Formula & Space group & Case & measured & Theory & Result \\
\hline
rhombohedral In$_{2}$(CN$_{2}$)$_{3}$ & #167 & - & - & HSE06 & computed E$_{g}$ (direct) 3.38 eV; computed fundamental gap including spin–orbit effects 3.38 eV; mass density 3.73 g/cm³; decomposition energy (negative if stable) 77 meV/atom \\
tetragonal TaRh$_{4}$Ga$_{3}$ & #139 & - & - & r2SCAN & net spin moment 0.00 Bohr magnetons per atom \\
monoclinic Na$_{2}$Ca$_{3}$I$_{8}$ & #12 & - & - & HSE06 & ε(0) 6.1 \\
BaRe2O8·H2O & P-1 & - & volume = 15.02 Å³/atom (292 K, diffraction) & r2SCANh & V/N 15.0 Å3/atom \\
cubic Sc$_{3}$Al$_{5}$O$_{12}$ & #230 & - & - & r2SCAN & Γ$_{4ph}$/Γ$_{total}$ of heat-carrying phonons at 300 K (r2SCAN, BTE) 5.0 % \\
cubic Sb$_{5}$Se$_{8}$ & #216 & - & - & r2SCAN+rVV10 & mass density 5.10 g/cm³; decomposition energy (negative if stable) 93 meV/atom; E$_{coh}$ 2.92 eV per atom; electronic DOS g(E$_{F}$) 0.43 per eV per atom \\
cubic NiCd & #227 & - & - & r2SCAN & ΔE$_{f}$ -0.01 eV per atom \\
monoclinic In$_{5}$As$_{3}$S$_{3}$ & #8 & - & - & r2SCAN+rVV10 & bulk modulus B 39 GPa \\
tetragonal Nb$_{4}$N$_{3}$ & - & (1 0 0) surface & - & PBEsol & work function 3.25 eV \\
tetragonal Cu$_{2}$ZnGeTe$_{4}$ & #82 & - & - & HSE06+D3 & computed E$_{g}$ 0.72 eV \\
tetragonal BaMg$_{4}$Si$_{3}$ & #123 & (1 0 2) surface & - & r2SCAN & surface energy γ 0.76 J m⁻² \\
G-phase Ta$_{6}$Fe$_{16}$Si$_{7}$ & #225 & - & - & r2SCAN & V/N 12.4 Å3/atom \\
tetragonal Mg$_{2}$HgZn$_{2}$Se$_{5}$ & #119 & - & - & Boltzmann equation in r2SCAN+rVV10 & Wigner coherence term as a fraction of the total lattice thermal conductivity at 300 K (r2SCAN, Boltzmann transport) 4.48 %; κ$_{ph}$ anisotropy ratio (max/min, 300 K, r2SCAN-BTE) 3.19; lattice thermal conductivity along the least conductive direction at 300 K (BTE, r2SCAN) 0.99 W/m-K; mean relative spectral width of the phonon modes at 300 K from Boltzmann transport theory at the r²SCAN level 2.52 %; mean κ$_{lat}$ at T = 300 K obtained by solving the phonon Boltzmann equation with r2SCAN force constants 2.42 W/m-K \\
orthorhombic Fe$_{2}$Sc$_{2}$Te$_{5}$ & #36 & (0 1 0) surface & - & r2SCAN & work function 5.03 eV \\
rhombohedral Sc$_{2}$InS & #166 & - & - & isotropic Eliashberg theory in r2SCAN & T$_{c}$ (isotropic Migdal–Eliashberg) 0.0 K \\
rhombohedral MoSe$_{2}$ & #160 & - & MoSe2 (P63/mmc): formation enthalpy = -234.2 kJ/mol (powder, 298.15 K, fluorine-combustion calorimetry) & HSE06+D3 & ΔE$_{f}$ -0.76 eV per atom \\